Computed values

Calculations on Ca₂CuF₈ (C2/m) with r2SCAN yield an atomic volume of 12.9 A^3/atom.
Calculations on Cu₄AlGa₃Te₈ (C2) with PBEsol yield an atomic volume of 26.8 A^3/atom.
With PBEsol, we obtain for Rh₂Sn (Pnma) an atomic volume of 15.5 A^3/atom. In the lab, Rh2Sn (Pnma) shows a volume of 15.94 Å³/atom (diffraction).
With rSCAN, we obtain for BaIn₂O₄ (P2₁/m) an atomic volume of 15.7 A^3/atom. Experiment gives BaIn2O4 (P21/c) a volume of 14.68 Å³/atom (diffraction).
Calculations on BiSb₃Se₄Cl₄ (Cm) with MACE-MPA-0+D3(BJ) (machine-learned potential) yield an atomic volume of 29.1 A^3/atom.
Calculations on Sb₂Se₂Te (Cm) with r2SCAN+D3(BJ) yield an atomic volume of 28.8 A^3/atom. In the lab, Sb2Se2Te (R3m) shows a volume of 28.79 Å³/atom (diffraction).
Calculations on Cu₄TeSeS₂ (P1) with r2SCAN yield an atomic volume of 19.5 A^3/atom.
Calculations on Rb₂OsF₆ (Fm3̄m) with SevenNet-l3i5 (machine-learned potential) yield an atomic volume of 18.7 A^3/atom.